Simulation summary

Formula & Symmetry & Case & measured & Functional & Remark & Mean atomic volume [A^3/atom] \\
\hline
W8Hg & I4/mmm & - & - & DFT-PBEsol & - & 16.1 \\
ZrMoN2 & P312 & - & - & PET-OMat-S (machine-learned potential) & - & 11.2 \\
tetragonal BaO2 & - & [100] axis strained uniaxially by -1% & unstrained BaO2 (I4/mmm): volume 16.33 Å³/atom (diffraction) & DFT-PBEsol & - & 16.0 \\
ordered Mg0.25Cd0.75O & P-43m & [110] axis strained uniaxially by +1.5% & - & HSE12 & - & 15.0 \\
K2PbBi2 & Ibam & - & - & hybrid DFT (HSE06) & - & 44.5 \\
Ti2VMo2 & R-3m & - & - & DFT (r2SCAN) & - & 15.4 \\
TaNi & P4/mmm & - & - & HISS & - & 13.9 \\
monoclinic NiP2 & C2/c & -1.5% biaxial strain in the (010) plane & unstrained NiP2 (C2/c): volume 14.50 Å³/atom (diffraction) & vdW-DF-cx & - & 14.1 \\
ordered Si0.5Sn0.5 & P-6m2 & under 1 GPa pressure & - & hybrid DFT (HSE06) & - & 26.6 \\
Ca2PdCu & Fm-3m & - & - & DFT (LDA) & - & 19.9 \\
LiAgAsCl6 & C2 & - & - & r2SCAN+SOC & - & 26.0 \\
W3Rh5 & Amm2 & - & - & DFT-PBEsol & - & 14.2 \\
rhombohedral BaBiO3 & - & (11-20) in-plane biaxial strain of +2.25% & unstrained BaBiO3 (R-3): volume 16.58 Å³/atom (diffraction) & DFT-PBEsol & - & 16.6 \\
ScPt2Pd & P4/mmm & - & - & r2SCAN+SOC & - & 15.7 \\
Ta3Mn3Ir3Al2Tl & Imm2 & (001) in-plane biaxial strain of -2.25% & - & DFT (r2SCAN) & - & 14.3 \\
Al4SbAsBi2 & I-4 & - & - & MACE-MPA-0 (machine-learned potential) & - & 29.6 \\
LaFe2Si2 & I4/mmm & - & - & hybrid DFT (HSE06) & - & 16.1 \\
Au7Rh & Fm-3m & - & - & OFR2 & - & 16.7 \\
TlIn4I2Br3 & Imm2 & - & - & DFT-PBEsol & - & 36.5 \\
GaAl2P2As & I-4m2 & +4.5% biaxial strain in the (001) plane & - & GFN1-xTB (tight binding) & - & 22.6 \\
orthorhombic NiGe & - & - & volume 13.40 Å³/atom (diffraction) & AM05 & - & 13.1 \\
ordered Hg0.125Zn0.875S & P3m1 & - & - & DFT (r2SCAN) & - & 20.3 \\
MgHfF6 & C2/m & - & - & r2SCAN+D3(BJ)-ATM & - & 14.9 \\
Ca2Ag & I4/mmm & - & - & DFT-PBEsol & - & 29.4 \\
InGaAl4Te6 & Cm & - & - & HSE06+D3(BJ) & - & 29.9 \\
CoPdGe4 & R-3m & -3% biaxial strain in the (0001) plane & - & hybrid DFT (HSE06) & - & 15.7 \\
CdHg2Zn2Se5 & R3m & - & - & MS-PBEl & - & 27.0 \\
Co2N & Pnnm & (001) in-plane biaxial strain of +0.8% & unstrained Co2N (Pnnm): volume 9.52 Å³/atom (diffraction) & r2SCAN+rVV10 & - & 8.9 \\
Ru2Pt & I4/mmm & - & - & HISS & - & 13.7 \\
Sb4Te4SeS & P2/m & - & - & rVV10 & - & 31.6 \\
ScAlSi & Cmcm & - & - & WC & - & 17.0 \\
Ti3CoRh2 & P4/mmm & - & - & DFT (r2SCAN) & doubtful & 14.3 \\